Simulation summary

tetragonal AuBr3Cs perovskite (space group I4/mmm, No. 139)
functional: r²SCAN
lattice parameter a: 7.794 Å
c-axis length: 11.50 Å
ρ_calc: 5.417 g/cm3
average nearest-neighbor distance: 2.762 Å
mean nearest-neighbour distance of Br: 2.474 Å
lab value: a = 7.787 Å (tetragonal distorted perovskite, single crystal, 298 K, single-crystal X-ray diffraction)